* NaCaClBr2 (Cmcm): r2SCAN meta-GGA mean atomic volume 28 Å³ per atom
* Al4NPAs2 (Pm): MACE-MPA-0 (machine-learned potential) mean atomic volume 19 Å³ per atom
* MgCdZn2S4 (R3m), uniaxial [11-20] strain of -1.2%: SevenNet-l3i5 (machine-learned potential) mean atomic volume 22 Å³ per atom
* Zr4SbC2As (P-6m2): GGA-PBEsol mean atomic volume 17 Å³ per atom
* RuHCl6 (C2/m), pressure: 2 GPa: r²SCAN+rVV10 mean atomic volume 20 Å³ per atom
* C11b MoGe2: MS-B86bl mean atomic volume 15 Å³ per atom [observed: MoGe2 (Pnma): volume = 15.65 Å³/atom (diffraction)]
* AlN (R3m), -0.8% uniaxial strain along [0001]: rSCAN mean atomic volume 10 Å³ per atom [observed: unstrained AlN (P63mc): volume = 10.43 Å³/atom (diffraction)]
* NbNiSi (I4/mmm): GGA-PBEsol mean atomic volume 13 Å³ per atom
* BaCaGa (P4/nmm): HSE06 hybrid DFT mean atomic volume 37 Å³ per atom
* Ag2PbSeTe2 (Cmc21): HSE06 hybrid DFT mean atomic volume 33 Å³ per atom
* YZrCu2Al2 (P-6m2): SOGGA11 mean atomic volume 19 Å³ per atom
* Li2O (Fm-3m), +1.6% biaxial strain in the (110) plane: rigid-ion Morse (force field) mean atomic volume 8 Å³ per atom [observed: unstrained Li2O (Fm-3m): volume = 8.18 Å³/atom (diffraction)]
* NbNi6Al (P-6m2): GGA-PBEsol mean atomic volume 11 Å³ per atom
* Y3Rh2Ag (P4/mmm), -0.75% biaxial strain parallel to (001): WC mean atomic volume 21 Å³ per atom
* NbV3Pd8 (C2/m): PET-MAD-S 1.6 (machine-learned potential) mean atomic volume 15 Å³ per atom
* Ge2S3 (R-3), uniaxial [0001] strain of +2%: r²SCAN+rVV10 mean atomic volume 22 Å³ per atom
* In3P2As (P3m1): GGA-PBEsol mean atomic volume 26 Å³ per atom
* HfZr2O (Cmmm): MACE-MPA-0 (machine-learned potential) mean atomic volume 17 Å³ per atom
* MgS (F-43m): PBEsol+D3(BJ) mean atomic volume 22 Å³ per atom [observed: MgS (Fm-3m): volume = 17.61 Å³/atom (diffraction)]
* Nb2PtPd (P4/mmm): GGA-PBEsol mean atomic volume 16 Å³ per atom
* GaAl3P2Sb2 (P-4m2): GGA-PBEsol mean atomic volume 24 Å³ per atom
* rock-salt BaO (Fm-3m): r2SCAN meta-GGA mean atomic volume 21 Å³ per atom
* Au3TlTiS4 (P-43m): vdW-DF-cx mean atomic volume 24 Å³ per atom
* La2AgAu (R3m): WC mean atomic volume 29 Å³ per atom
* rock-salt HfN (Fm-3m): vdW-DF-cx mean atomic volume 12 Å³ per atom [observed: volume = 11.53 Å³/atom (diffraction)]
* KAgF6 (R-3m), pressure: 1.5 GPa: GGA-PBEsol mean atomic volume 14 Å³ per atom
* Rb2SrCdCl6 (Fm-3m): optB88-vdW mean atomic volume 32 Å³ per atom
* AgGaBr4 (C2): PBEsol+D3(BJ) mean atomic volume 29 Å³ per atom
* fct FePt: SCAN mean atomic volume 13 Å³ per atom [observed: volume = 13.70 Å³/atom (diffraction)]
* MgHg2Zn3Se6 (P3m1): DFT-LDA mean atomic volume 24 Å³ per atom
* VFeSb (P63/mmc), uniaxial [1-100] strain of +1.5%: GGA-PBEsol mean atomic volume 14 Å³ per atom
* Cu2InGaSe4 (I-42m): DFT-LDA mean atomic volume 22 Å³ per atom